Simulation summary

hexagonal WPt$_5$ (P-62m) was studied in WC, where its density of electronic states g(E) within roughly 0.2 eV on either side of the Fermi level equals 1.065 states/eV per atom. Within PBEsol, tetragonal ordered In$_{0.5}$Al$_{0.5}$BN$_2$ (I-42m) is found to have a bulk modulus of 240 GPa. monoclinic InZnAs$_2$ (P2/m) was studied in optB88-vdW, where its atomic volume equals 23 Å³ per atom. orthorhombic CaB$_2$S$_4$ (Cccm) was studied in r2SCAN, where its total (electronic + ionic) dielectric constant equals 9. Within PBEsol, orthorhombic Ag$_2$ZnSiS$_4$ (Pmn2$_1$) is found to have a bulk modulus of 71 GPa. Cu7Co (Fm-3m) was studied in r2SCAN (remark: not the ground state), where its atomic volume equals 12 Å³ per atom. Within BLYP, tetragonal ordered Hf$_{0.5}$Zr$_{1.5}$P (I4mm) is found to have an atomic volume of 19 Å³ per atom. Within r2SCAN, trigonal ordered Zr$_{0.5}$Ti$_{0.25}$Hf$_{0.25}$N (P3m1) is found to have a ρ of 8.514 g/cm³, an avg. NN distance r$_{NN}$ of 2.237 Å, a lattice constant a of 3.118 Å, a lattice constant c of 10.77 Å and a ⟨d$_{NN}$⟩ (Hf site, 6-fold coordination) of 2.249 Å. Within r2SCAN, Nb4InB2P (P-6m2) (remark: doubtful) is found to have a phonon-limited basal-plane resistivity at 300 K of 38.16 μΩ-cm, an e-ph resistivity at 300 K (I ∥ c) of 37.76 μΩ-cm, an EPC constant λ of 0.153 and a 300 K electron mean free path of 15.42 nm. Within vdW-DF2, monoclinic calcium metavanadate (C2/m) (uniaxial strain ∥ [001]: +1%) is found to have an atomic volume of 15 Å³ per atom. monoclinic ordered In$_{0.5}$Al$_{0.25}$Ga$_{0.25}$P$_{0.75}$As$_{0.25}$ (Cm) was studied in DD-r2SCANH, where its theoretical smallest direct gap equals 1.928 eV. Within BEEF-vdW, La2AsBr2 (C2/m) is found to have a density of electronic states g(E) within roughly 0.4 eV on either side of the Fermi level of 0.461 states/eV per atom. tetragonal Pd$_2$PtAg (P4/mmm) was studied in PBEsol+DMFT, where its theoretical E$_g$ equals 0.0 eV. Within MS-B86bl, tetragonal Nb$_2$Pd (P4/nmm) is found to have an atomic volume of 17 Å³ per atom. rhombohedral CdSnTe$_2$ (R-3m) was studied in PBEsol, where its density of electronic states g(E) within roughly 0.2 eV on either side of the Fermi level equals 0.280 states/eV per atom, its average band velocity magnitude at E$_F$ equals 6.440 10⁵ m/s, its Drude ħω_p (rms average over x, y and z) equals 3.391 eV, its basal-plane Drude plasma energy ħω_p equals 3.350 eV, its c-axis Drude plasma frequency equals 3.473 eV and its mean ρ$_0$ × λ over crystal directions equals 28.52 10⁻¹⁶ Ω m². Within BEEF-vdW, tetragonal Ca$_3$MgCu$_2$ (P4/mmm) is found to have a minimum optical phonon frequency ω$_{min}$ at the Γ point (imaginary modes negative) of 60.58 cm⁻¹. Within LDA, orthorhombic WIn$_2$SbO$_8$ (Cmmm) is found to have a density of electronic states g(E) within roughly 0.4 eV on either side of the Fermi level of 0.117 states/eV per atom. tetragonal ordered KNa$_{0.5}$Li$_{0.5}$Te (P-4m2) was studied in PET-MAD-S 1.6 (machine-learned potential), where its atomic volume equals 32 Å³ per atom. triclinic ordered AuInTe$_{0.5}$Se$_{1.5}$ (P1) was studied in HSE06 (remark: doubtful: it includes the strain energy of another functional's geometry), where its enthalpy of mixing ΔH$_{mix}$ from the P1 end members AuInTe$_2$ and AuInSe$_2$ equals 0.559 meV/atom. hexagonal HfNbCGa (P6$_3$mc) was studied in MACE-MPA-0 (machine-learned potential), where its atomic volume equals 16 Å³ per atom. rhombohedral ordered In$_{0.25}$Al$_{0.75}$Sb$_{0.5}$As$_{0.5}$ (R3m) was studied in vdW-DF2, where its atomic volume equals 30 Å³ per atom. alpha-tin selenide (Pnma) (uniaxial strain ∥ [100]: -1.6%) was studied in LDA, where its minimum optical phonon frequency ω$_{min}$ at the Γ point (imaginary modes negative) equals 36.43 cm⁻¹. AuMg2N (R-3m, No. 166) was studied in WC, where its density of electronic states g(E) within roughly 0.2 eV on either side of the Fermi level equals 0.179 states/eV per atom and its average band velocity magnitude at E$_F$ equals 5.650 10⁵ m/s. rhombohedral Li$_2$NaInCl$_6$ (R3) ((10-10) plane strained biaxially by -1.6%) was studied in evGW@r2SCAN, where its theoretical smallest direct gap equals 7.342 eV. rhombohedral CdGa$_4$Sb$_4$Te (R3m) was studied in PET-OMat-S+D3(BJ) (machine-learned potential), where its G$_{Hill}$ equals 23.95 GPa, its VRH Young's modulus equals 61.39 GPa, its single-crystal elastic constant C11 equals 82.60 GPa, its single-crystal elastic constant C12 equals 28.79 GPa, its single-crystal elastic constant C13 equals 26.53 GPa and its single-crystal elastic constant C33 equals 93.09 GPa. orthorhombic SrPtO$_3$ (Imma) ((100) plane strained biaxially by +1%) was studied in PBEsol (remark: without LO-TO splitting), where its highest Γ-point phonon frequency equals 609 cm⁻¹. tetragonal Al$_3$N$_2$As (I-4m2) (at the lattice parameters of Ga$_3$N$_2$As) was studied in PBEsol (remark: doubtful), where its Drude ħω_p (rms average over x, y and z) equals 2.119 eV, its basal-plane Drude plasma energy ħω_p equals 2.434 eV and its ρλ figure of merit for c-axis transport equals 142.2 10⁻¹⁶ Ω m². In the lab, unstrained ZnIn2Se4 (I-4) shows a volume of 26.60 Å³/atom (diffraction). Within PBEsol, tetragonal zinc indium selenide (P-42m) ((001) plane strained biaxially by +2%) is found to have an atomic volume of 27 Å³ per atom. tetragonal YTi$_2$Al$_4$ (I4/mmm) was studied in mBEEF, where its formation energy equals -0.5 eV per atom. Within HSE06, Hf2Zr3Rh (R-3m) (on the lattice of Hf2Ti3Rh) is found to have a theoretical E$_g$ of 0.0 eV. Within r2SCAN, tetragonal LuGe$_2$NbO$_8$ (I-4) (remark: without LO-TO splitting) is found to have a highest Γ-point phonon frequency of 794 cm⁻¹. Within WC, W4RhAl5 (P4/m) (on the lattice of Ru4RhAl5) is found to have a theoretical E$_g$ of 0.0 eV.